Simulation summary

Formula; Space group; System; expt.; Method; Computed smallest direct gap [eV]
InGa2P3; P3m1; -2% uniaxial strain along [0001]; -; revPBE+D3(BJ)+SOC; 1.112
Sn4S7Se; Pm, no. 6; -; -; HSEsol; 1.514
Ag6BiSbSe6; R3, no. 146; -; -; HSE06@PBE; 1.939
PbNb2O6; R3; -0.5% biaxial strain in the (0001) plane; -; HSE06@PBE; 4.628
R-Nb2O5; C2/m; -; Nb2O5 (orthorhombic, Pbam): band gap 3.5 eV; HSE06@PBE; 4.880
aluminum antimonide AlSb; -; -; smallest direct gap 2.3 eV (zincblende, 295 K, critical point E0, electroreflectance); HSE06@PBE; 2.362
ideal β-cristobalite GeO2; -; -; GeO2 (rutile, P42/mnm): band gap 4.68 eV (10 K, optical absorption); r2SCAN meta-GGA; 3.651
RbKCl2; P4/mmm; -2.4% uniaxial strain along [001]; -; PBE0; 6.995
β-MoSi2; P6222; -; -; HSE06 hybrid DFT; 1.156
CdZn3S4; P3m1; +1.5% biaxial strain in the (10-10) plane, other dimensions held; Cd0.25Zn0.75S (alloy, P63mc): band gap 3.2 eV (film, optical absorption); HSE06@PBE; 2.358
BaSn3O4; -; sheet, on the lattice of PbSn3O4; -; BLYP+SOC; 1.683
BaCdAsF; P4/nmm, no. 129; -; -; GW (G0W0@PBE); 1.577